First-principles data

Ag2 Au3 In3 Pd4 (Imm2), (010) facet, t_film = 6.3 Å by PBE => work function φ 4.40 eV
copper(I) sulfide (I41/amd) by PBEsol => a-axis length 6.809 Å, lattice parameter c 3.776 Å
O8 Ta1 Ti2 V1 (P1) by r2SCAN (remark: doubtful: it includes the strain energy of another functional's geometry) => mixing enthalpy with respect to Pc TiVO4 and Pc TiTaO4 -75.44 meV atom⁻¹
Al4 As1 B4 N7 (Pm) by r²SCAN+rVV10 => electronic density of states near the Fermi level (within about 0.4 eV) 0.048 states/eV per atom
Bi2SeTe2, sheet by PBEsol => electron affinity (EA) 4.61 eV
MnNiZn2 (P4/mmm), (110) surface, 7.4 Å film by PET-OMat-S (machine-learned potential) => specific surface energy 1.53 J m⁻²
Ga1 In1 P1 Sb1 (P3m1), (11-20) facet, t_film = 6.3 Å by PBEsol => electron affinity (EA) 4.69 eV
Sb2 Sn1 Te4 (R-3m) by rev-vdW-DF2 => enthalpy of formation -0.18 eV per atom; vs lab value: formation enthalpy -143.6 kJ/mol (powder, 298 K, EMF of concentration cells)
As2 In4 N1 Sb1 (Pm) by PET-MAD-S 1.6 (machine-learned potential) => enthalpy of formation -0.13 eV per atom
Cd (I4/mmm), (001) surface, 7.2 Å film by LDA (remark: doubtful) => work function φ 4.34 eV; vs lab value: Cd (hcp, P63/mmc): work function 4.08 eV
palladium monotelluride, (11-20)-cut slab, ~10 Å thick, outermost Pd replaced by Pt by PBE => work function φ 4.75 eV
Ge1 Si1 Ti2 (C2/m) by PBEsol => enthalpy of formation -0.58 eV per atom
arsenic trisulfide (P-1), 2D sheet, number of layers: 1 by HSE06@PBE => VBM depth below vacuum 6.24 eV
platinum digermanide (Pnnm) by PBEsol => a-axis length 5.763 Å, lattice constant b 6.215 Å, lattice parameter c 2.922 Å; vs lab value: a = 5.779, b = 6.197, c = 2.914 Å (diffraction, on the paper's own axes)
chalcopyrite cadmium germanium arsenide, (110) facet, t_film = 6.3 Å by PBEsol+D3(BJ) (remark: doubtful: it includes the strain energy of another functional's geometry) => specific surface energy 0.89 J m⁻²
zinc-blende gallium phosphide, (110) facet, t_film = 5.8 Å by PBE => specific surface energy 0.80 J m⁻²; vs lab value: surface energy 1.9 J/m² (zinc-blende, (110) face)
Mo2 Se1 Te3 (P3m1), substitutional Bi on the Te site (site 2 of 3), 16.7% Bi-doped by PBE0 (remark: doubtful) => net magnetic moment of the simulation cell (spin only) 0.500 μ_B, maximum atom-resolved spin moment 0.387 μ_B
karrooite (magnesium dititanate) (Cmcm), (001) facet, t_film = 5.1 Å by LDA => electron affinity (EA) 3.72 eV
Co2 Cu1 Ni1 (I4/mmm), (100) facet, t_film = 6.9 Å by EAM (force field) => specific surface energy 1.88 J m⁻²
arsenic triselenide (C2/m) by PBE+D4 => V/N 22.9 Å^3/atom; vs lab value: volume 23.13 Å³/atom (diffraction)
C2 Mo1 W1 (Pmm2), substitutional N on the C site (next to 2 Mo and 4 W), on 1 of 16 sublattice sites by BLYP (remark: doubtful: it includes the strain energy of another functional's geometry) => energy of substitution -1.25 eV
S5 Se1 Sn3 (R3), 2D sheet, number of layers: 1 by PBE (remark: doubtful) => electron affinity (EA) 5.24 eV
monoclinic gallium(III) sulfide, (010) facet, t_film = 9.8 Å by PET-OMAD-S (machine-learned potential) => specific surface energy 0.48 J m⁻²
C5 Ta4 Zr1 (I4/m), neutral O at an interstitial site, 30-atom cell, chemical potentials of the pure elements by PBE (remark: doubtful: it includes the strain energy of another functional's geometry) => defect formation energy 2.08 eV